Computed values

- Zr2Au (space group I4/mmm), (100) face, slab thickness = 6.6 Å: PBE vacuum work function 3.5 eV
- PtNiSi2 (space group Pmn21), (100) surface, 10.6 Å film: WC vacuum work function 4.8 eV
- ZrTi2N3 (space group P-3m1), (10-10) surface, 8.0 Å film: WC vacuum work function 4.0 eV
- V3CrO4Br4, sheet: PBE+rVV10L+U (remark: doubtful: the run may have ended in a false, metastable or unconverged electronic or spin state) vacuum work function 5.5 eV
- WMoSi4 (space group C2/m), (100) face, slab thickness = 4.0 Å: PBE vacuum work function 4.6 eV
- Ni2GeSi (space group P2_1/m), (010) face, slab thickness = 5.1 Å: RPBE vacuum work function 4.2 eV
- Sn2STe (space group R-3m), (11-20) face, slab thickness = 6.4 Å: PBE vacuum work function 4.3 eV
- AgNiSn2 (space group P-3m1), (10-10) face, slab thickness = 3.6 Å: LDA vacuum work function 4.4 eV
- TiWNi4 (space group C2/m), (100) face, slab thickness = 7.8 Å: WC vacuum work function 4.4 eV
- rock-salt TiC (space group Fm-3m), (001) surface, 10.7 Å film: r²SCAN+rVV10 vacuum work function 4.7 eV [experiment: work function = 3.8 eV ((001) face, experiment quoted from Oshima et al.)]
- CdBrI, point defect S_{Br} in a sheet, in-plane biaxial strain ε = -0.8%, substitution fraction 1/12: PBEsol+D3 (remark: doubtful) vacuum work function 6.6 eV
- CsCl-type SiRu (space group Pm-3m), (110) surface, 8.2 Å film: RPBE vacuum work function 4.8 eV